First-principles data

Compound; Symmetry; System; measured; Functional; Volume per atom [Å^3/atom]
Cd5Sn; #155; +2% biaxial strain in the (0001) plane; -; DFT-PBEsol; 22
CuNbO3; #167; -; CuNbO3 (C2/m): volume 13.54 Å³/atom (diffraction); DFT-PBE; 11
YCo4Ni2Ga6; Immm; -; -; DFT-PBE; 14
CdLi2P2Zn; #160; -1.5% uniaxial strain along [1-100]; -; DFT-PBE; 17
rock-salt germanium selenide; -; -; GeSe (Pnma): volume 22.57 Å³/atom (diffraction); DFT (r2SCAN); 22
Mn3AlSi; Pm-3m; at 10 GPa; -; MACE-MPA-0 (machine-learned potential); 15
MoC (molybdenum monocarbide); #194; at 10 GPa; -; DFT-PBEsol; 10
F2HfTe; #123; -2% biaxial strain in the (001) plane; -; PET-MAD-S 1.6 (machine-learned potential); 23
Zr9Ni2P4; P4/mbm; -; volume 17.74 Å³/atom (296 K, diffraction); DFT-PBE; 18
Ag5CuGe2; Pm; -; -; DFT-PBEsol; 16
Al4As5B2N; #156; -; -; PET-MAD-S 1.6 (machine-learned potential); 18
CoCu; #65; at 6 GPa; -; EAM (force field); 11
TiNbMo4; P2/m; at 6 GPa; -; PET-OMAD-S (machine-learned potential); 15
PdPtSi2; #31; -3% uniaxial strain along [010]; -; PET-MAD-S 1.6 (machine-learned potential); 15
Al2O5Sn; #63; -; -; MACE-MPA-0 (machine-learned potential); 11
CN3Nb2Ti2; #65; -; -; TPSS; 11
AgPt2Zn; #123; -1% biaxial strain in the (001) plane; -; MACE-MPA-0 (machine-learned potential); 16
Co2Cu; #140; at 12 GPa; -; MEAM (force field); 12
PbSSeZn; #25; -; -; DFT-PBEsol; 25
LuTaO4; Cmmm; -; LuTaO4 (P2/c): volume 11.92 Å³/atom (diffraction); MACE-MPA-0 (machine-learned potential); 13
GeO2Zn; #36; at 1.5 GPa; -; DFT (LDA); 11
In8S3Se3Te2; #156; -; -; PET-MAD-S 1.6+D3(BJ) (machine-learned potential); 30
LiLaV2O7; I-4m2; +2% uniaxial strain along [110]; -; PBEsol+U; 12
ordered WS0.5Se1.5; #156; -3.6% biaxial strain in the (0001) plane; -; rev-vdW-DF2; 19
N6Nb4TaZr; #156; at 20 GPa; -; DFT-PBE; 10
K4MnNaO4; #59; -; -; PBE+U; 20
ordered Ga0.5Al1.5O3; #155; -; -; MACE-MPA-0 (machine-learned potential); 9
CdS2SeZn2; #156; -1.2% biaxial strain in the (0001) plane; -; Stillinger-Weber (force field); 22
β-tungsten monoboride; #63; -0.75% uniaxial strain along [001]; unstrained WB (I41/amd): volume 10.27 Å³/atom (diffraction); DFT-PBE; 10
B20 manganese monosilicide; -; +1% biaxial strain in the (001) plane; unstrained MnSi (P213): volume 11.82 Å³/atom (diffraction); DFT-PBEsol; 11
GeHfO8Zr2; #1; +1.5% uniaxial strain along [100]; -; PET-MAD-S 1.6 (machine-learned potential); 11
Mn2NbO6Sb; #63; -; -; PBE+U; 16